Simulation summary

Calculations on monoclinic CaSbO$_{3}$ (C2/m, #12) (in the BaSbO$_{3}$ lattice) with HSE06 yield a theoretical lowest direct bandgap of 2.805 eV.
With CAM-B3LYP, we obtain for alpha-tetrathiafulvalene (C6H4S4) (P21/c) (at 1.5 GPa) a theoretical lowest direct bandgap of 4.955 eV.
With HSE06, we obtain for monoclinic CdGe$_{2}$O$_{2}$Cl$_{2}$ (C2/m, #12) (in the CdSn$_{2}$O$_{2}$Cl$_{2}$ lattice) a theoretical lowest direct bandgap of 3.471 eV.
With BLYP, we obtain for monoclinic BiLuH$_{2}$O$_{2}$S$_{2}$ (Pm, #6) (in the YLuH$_{2}$O$_{2}$S$_{2}$ lattice) a theoretical lowest direct bandgap of 2.240 eV.
Calculations on orthorhombic ZnCa$_{2}$Te$_{3}$ (Immm, #71) with HSE06 yield a theoretical lowest direct bandgap of 1.629 eV and a hole effective mass m$_{h}$* harmonically averaged over directions of 0.304 m₀.
With HSE06, we obtain for monoclinic Mg$_{6}$Te$_{5}$Se (C2/m, #12) (-3.6% uniaxial deformation along [010], cell otherwise fixed) a theoretical lowest direct bandgap of 1.373 eV, a hole effective mass m$_{h}$* harmonically averaged over directions of 0.325 m₀, a strain-induced change in total energy of 11.01 meV per atom and a σ (uniaxial, tension positive) of -4.042 GPa.
With PBE0, we obtain for monoclinic CuIrS$_{4}$ (P2/m, #10) a theoretical lowest direct bandgap of 1.792 eV.
Calculations on rhombohedral Mg$_{5}$Pb$_{2}$S$_{4}$Se$_{3}$ (R3m, #160) with HSE06 yield a theoretical lowest direct bandgap of 1.728 eV.
With RS-DDH, we obtain for triclinic H$_{2}$GaCl$_{5}$ (P1, #1) a theoretical lowest direct bandgap of 7.996 eV.
With r2SCAN, we obtain for double perovskite tricalcium tungstate a theoretical lowest direct bandgap of 3.833 eV.
Calculations on orthorhombic sulfur dioxide (SO$_{2}$) (Aea2, #41) (under an applied pressure of 6 GPa) with HSE12s yield a theoretical lowest direct bandgap of 4.909 eV and a hole effective mass m$_{h}$* harmonically averaged over directions of 1.348 m₀.
With PBEsol, we obtain for tetragonal calcium carbide (CaC$_{2}$) (I4/mmm, #139) (biaxially strained by -3.6% in the (110) plane, cell otherwise fixed) a theoretical lowest direct bandgap of 1.944 eV.
With B3LYP, we obtain for tetragonal Al$_{4}$BP$_{5}$ (I-4m2, #119) a theoretical lowest direct bandgap of 2.451 eV.
Calculations on monoclinic SnGeSSe (P2$_{1}$/m, #11) (+2% biaxial strain parallel to (001)) with GW (G₀W₀@PBEsol) yield a theoretical lowest direct bandgap of 1.503 eV.
Calculations on LaInZnTeSe2 (Pm) with HSE06 yield a theoretical lowest direct bandgap of 1.586 eV.
Calculations on δ-gallium selenide (P6$_{3}$mc, #186) (under +1.2% shear between [11-20] and [0001]) with HSE06+D3 yield a theoretical lowest direct bandgap of 1.925 eV, a strain-induced change in total energy of -0.343 meV per atom and a shear component of the stress tensor of 0.065 GPa. In experiments on GaSe (P63mc), the band gap is 3.5 eV (film, 1 layer, 77 K, scanning tunnelling spectroscopy).
With PBE0, we obtain for CuAg3Cd2Ge2S2Te6 (P1) (at 8 GPa) a theoretical lowest direct bandgap of 1.919 eV.
Calculations on rhombohedral Cd$_{2}$Mg$_{2}$S$_{3}$Te (R3m, #160) with revM11 yield a theoretical lowest direct bandgap of 6.522 eV.
Calculations on monoclinic Zn$_{4}$PbS$_{2}$Te$_{3}$ (Cm, #8) with LAK yield a theoretical lowest direct bandgap of 2.007 eV.
Calculations on monoclinic Mg$_{5}$CaSe$_{6}$ (C2/m, #12) (+1.6% biaxial strain parallel to (100)) with HSEsol yield a theoretical lowest direct bandgap of 3.037 eV.
With LDA, we obtain for BeHg2ZnTe4 (P-4m2) a theoretical lowest direct bandgap of 0.253 eV.
Calculations on trigonal Cd$_{6}$Cs$_{3}$Rb$_{3}$AsP$_{5}$ (P31m, #157) (-0.75% uniaxial strain parallel to [1-100]) with revPBE0 yield a theoretical lowest direct bandgap of 1.524 eV.
With HISS, we obtain for hexagonal strontium nickelate (-3% uniaxial strain parallel to [1-100]) a theoretical lowest direct bandgap of 3.747 eV.
Calculations on trigonal SnHf$_{2}$S$_{5}$Se (P3m1, #156) with r2SCAN+rVV10 yield a theoretical lowest direct bandgap of 1.735 eV.
Calculations on monoclinic CI$_{3}$F$_{3}$Si (C2/m, #12) with rVV10 yield a theoretical lowest direct bandgap of 2.456 eV.
Calculations on 3R-copper indium oxide with B3PW91 yield a theoretical lowest direct bandgap of 2.906 eV.
With r2SCAN, we obtain for In4Al2P5As (P3m1) (-1.6% biaxial strain in the (0001) plane) a theoretical lowest direct bandgap of 1.203 eV.
With DD-r2SCANH, we obtain for Zn₂HfSnO₆ (R3) a theoretical lowest direct bandgap of 5.012 eV.
Calculations on orthorhombic phosphorus trifluoride (PF$_{3}$) (Ama2, #40) (biaxially strained by +1.5% in the (100) plane, cell otherwise fixed) with LC-ωPBE yield a theoretical lowest direct bandgap of 13.43 eV.
Calculations on monoclinic Sn$_{2}$SrRb$_{2}$S$_{4}$ (C2/m, #12) with GW (G₀W₀@HSE06) yield a theoretical lowest direct bandgap of 2.039 eV.
Calculations on triclinic SbPbF$_{7}$ (P-1, #2) (under an applied pressure of 4 GPa) with rVV10 yield a theoretical lowest direct bandgap of 3.302 eV.
Calculations on Cs3VO4 (Imm2) with LAK yield a theoretical lowest direct bandgap of 4.045 eV.